half-Heusler ErNiBi: calculated and measured properties

### Lattice constant a
| source | value | notes |
|---|---|---|
| measured | 6.386 Å | polycrystal, powder X-ray diffraction |
| PBEsol | 6.387 Å | calculated |